chalcopyrite AgGaSe2, [110], [001] shear strain component = +0.75%
functional: TASK
calculated min. direct gap: 1.505 eV
expt.: unstrained AgGaSe2 (I-42d): band gap = 1.7 eV (optical absorption edge)

C22H12N2O2S (P-1), under an applied pressure of 3 GPa
functional: r2SCAN+D3(BJ)
calculated min. direct gap: 0.724 eV

Ca2PtO4 (Cmmm), under an applied pressure of 6 GPa
functional: HSE06 hybrid DFT
calculated min. direct gap: 3.484 eV

CsHgN3O6 (R3), -4.5% biaxial strain in the (0001) plane, other dimensions held
functional: TASK
calculated min. direct gap: 2.715 eV